Calculated properties

BaCaAu₂ (P4/mmm)
functional: PBEsol
atomic volume: 26.3 Å³/atom

Ca₃SnPb₂Te₆ (C2/m)
functional: HSE06
enthalpy of formation: -1.12 eV per atom

Ca₂Co₃Au (R-3m), biaxially strained by -1% in the (10-10) plane
functional: CHGNet 0.3.0 (machine-learned potential)
strain energy per atom: 1.336 meV per atom
half-trace of the in-plane stress tensor (compression negative): -1.270 GPa

NbMo2Al9 (Fmmm)
functional: rev-vdW-DF2
density of states N(E) averaged over approximately E_F ± 0.4 eV: 0.408 states/eV per atom

MgHgZnSe3 (P3m1), -1% biaxial strain in the (11-20) plane
functional: Hartree-Fock
remark: without LO-TO splitting
highest optical phonon frequency at Γ: 305 cm^-1

MgVI4 (R-3m), +3.6% uniaxial strain along [11-20]
functional: r²SCAN+D3(BJ)
atomic volume: 34.0 Å³/atom

GeSiO₄ (Cmmm)
functional: r2SCAN
atomic volume: 8.5 Å³/atom

FrNiH (Cmcm)
functional: r2SCAN
remark: without LO-TO splitting
highest optical phonon frequency at Γ: 1493 cm^-1

CaSiTeO₆ (P-6c2), under uniaxial strain of +3% in the [0001] direction
functional: r2SCAN
strain energy per atom: 4.978 meV per atom
uniaxial stress σ (positive in tension): 4.394 GPa

TaAlCu₄ (F-43m)
functional: HSE06
enthalpy of formation: 0.13 eV per atom

K₂GeBr₄ (C2/m)
functional: PET-MAD-S 1.6 (machine-learned potential)
min. optical phonon freq. at Γ (imag. as negative): -67.37 cm^-1

NbO (niobium monoxide) (Pm-3m)
functional: r2SCAN
remark: without LO-TO splitting
highest optical phonon frequency at Γ: 494 cm^-1

MgS (magnesium sulfide) (R3m)
functional: GW (G₀W₀@r²SCAN)
calculated lowest direct bandgap: 5.454 eV

Cu₃In (I4/mmm), using the Cu₃Al cell parameters
functional: HSE06
calculated bandgap: 0.00 eV

GaAl₆P₂As₅ (R3m)
functional: GFN1-xTB (tight binding)
atomic volume: 21.8 Å³/atom

NiAs-type BaO (P63/mmc)
functional: r2SCAN
min. optical phonon freq. at Γ (imag. as negative): 79.42 cm^-1
average lattice thermal conductivity at room temperature: 4.721 W m⁻¹ K⁻¹
phonon thermal conductivity κ_ph in the plane normal to c at room temperature: 4.441 W m⁻¹ K⁻¹
lattice thermal conductivity in the c direction at room temperature: 5.279 W m⁻¹ K⁻¹
average lattice thermal conductivity of the isotopically pure crystal at room temperature: 4.733 W m⁻¹ K⁻¹
measured: BaO (Fm-3m): thermal conductivity 3 W/(m K) (ceramic, 298 K), thermal conductivity 3 W/(m K) (300 K, experimental value quoted from Landolt-Börnstein), thermal conductivity 2.3 W/(m K) (300 K)

In₃BN₂P₂ (P-4m2)
functional: PBEsol
elastic stiffness coefficient c33: 185.8 GPa
elastic stiffness coefficient c44: 71.73 GPa
polycrystalline Poisson's ratio ν (Hill average): 0.320
hardness (Vickers, empirical estimate): 7.136 GPa
aggregate compressional wave velocity V_P: 5.658 km/s
polycrystalline transverse sound velocity: 2.910 km/s

RbPtO₆Cl (P312), under uniaxial strain of -0.5% in the [0001] direction
functional: r2SCAN
mean lateral strain ε_lat: 0.038 %

Pd₃MgO₆ (Cmmm)
functional: PBEsol
calculated lowest direct bandgap: 0.365 eV

BaMgCu (P4/nmm)
functional: HISS
B_0: 12 GPa

BaSiO3 (Pm-3m), on the lattice of SrSiO3
functional: r2SCAN
remark: without LO-TO splitting
highest optical phonon frequency at Γ: 625 cm^-1

BaO₃ (Aea2), 10 GPa
functional: r²SCAN+D3(BJ)
min. optical phonon freq. at Γ (imag. as negative): -73.53 cm^-1
one-third of the trace of the high-frequency dielectric tensor: 3.233
static refractive index n(0) averaged over directions: 1.798

BaPbCu₄O₆ (C2/m)
functional: HSE06
calculated bandgap: 0.00 eV

Ta₂AlC MAX phase (P6₃/mmc)
functional: WC
density of states N(E) averaged over approximately E_F ± 0.2 eV: 0.340 states/eV per atom